[HSE06@PBE] molybdenum ditelluride, two-dimensional crystal: ionization potential = 4.97 eV
[SevenNet-l3i5 (machine-learned potential)] AlB3In2N6 in No. 157: volume = 10.0 Å³ per atom
[HSE06 hybrid DFT] 15R-silicon carbide: calculated band gap = 2.90 eV [measured: band gap 3.02 eV (15R, 0 K, indirect)]
[r2SCAN meta-GGA] hexagonal epsilon-niobium mononitride: density of states within about 0.2 eV of the Fermi level = 0.622 states/eV per atom
[DFT-LDA] BiINaP in No. 160 (remark: doubtful): mean electron mass = 0.30 electron masses
[DFT (PBEsol)] ZnGeN2 in R3m: density = 5.981 g/cm³, mean distance to the nearest neighbour = 1.873 Å, lattice constant a = 3.183 Å, lattice constant c = 15.76 Å, mean distance from the Ge site to its first shell of neighbours = 1.780 Å
[r2SCAN meta-GGA] Ga2O7V2 in No. 227: largest spin moment on one atom = 0.900 μB
[revTPSS] F6LiPt in No. 148: density of states within about 0.2 eV of the Fermi level = 0.988 states/eV per atom
[DFT (PBE)] MgO3Zn2 in No. 156: calculated band gap = 1.24 eV [measured: MgO3Zn2 (alloy, P63mc): band gap 3.99 eV (film, optical transmission)]
[PET-OMat-S (machine-learned potential)] AlAs3Ga2 in No. 44, +4.5% biaxial strain in the (001) plane: energy relative to the unstrained cell = 28.40 meV/atom, mean in-plane stress, positive in tension = 3.987 GPa
[PBE+D3(BJ)] GaIn3SSe3 in No. 156: volume = 27.3 Å³ per atom
[LDA (VWN)] MoSe6TaZr, two-dimensional crystal: net moment = 0.00 μB per atom
[AM05] Al4Ni3Pt in No. 146 (remark: doubtful): density of states within about 0.2 eV of the Fermi level = 0.255 states/eV per atom
[DFT (PBEsol)] AsIn3P2 in No. 156: elastic Debye temperature = 272.3 K
[DFT (PBEsol)] CoFeNi in No. 10, +1.6% uniaxial strain along [001]: density of states within about 0.2 eV of the Fermi level = 0.817 states/eV per atom, spin polarisation near the Fermi level = -62.72 %, largest spin moment on one atom = 2.696 μB
[SevenNet-0 (machine-learned potential)] TaW3Mo3 in Cm, +0.5% biaxial strain in the (001) plane: volume = 16.4 Å³ per atom
[r2SCAN+rVV10] SeTa3Te7W in No. 6: energy of formation = -0.35 eV per atom
[MACE-MPA-0 (machine-learned potential)] SnSi3Ge4 in Amm2, +1.2% biaxial strain in the (010) plane: energy relative to the unstrained cell = 2.462 meV/atom, mean in-plane stress, positive in tension = 1.379 GPa
[r2SCAN meta-GGA] NbW3 in Ama2: lattice constant a = 5.120 Å, lattice constant b = 7.212 Å, lattice constant c = 7.215 Å, density = 16.07 g/cm³, mean distance to the nearest neighbour = 2.621 Å
[GFN1-xTB (tight binding)] Ge7Si in No. 156, -0.5% biaxial strain in the (0001) plane: energy relative to the unstrained cell = 0.575 meV/atom, mean in-plane stress, positive in tension = -0.750 GPa
[r2SCAN meta-GGA] rhombohedral perovskite AlBiO3, -1.5% biaxial strain in the (0001) plane: lattice constant a = 5.289 Å, lattice constant c = 13.40 Å, density = 8.716 g/cm³, mean distance to the nearest neighbour = 1.951 Å, shortest distance from Bi to its first shell of neighbours = 2.313 Å, longest distance from Bi to its first shell of neighbours = 2.495 Å [measured: unstrained AlBiO3 (perovskite, R3c): density 8.201 g/cm³ (from unit-cell volume); unstrained AlBiO3 (trigonal, R3c): a = 5.375, c = 13.393 Å]
[DFT (PBE)] InN5Sc4 in No. 71, -0.8% biaxial strain in the (010) plane: volume = 11.6 Å³ per atom
[PET-OMat-S (machine-learned potential)] CoMnPd3Pt3 in No. 115: volume = 14.8 Å³ per atom
[DFT (PBEsol)] BGaSbTi6 in No. 174, at 12 GPa: density of states within about 0.2 eV of the Fermi level = 0.627 states/eV per atom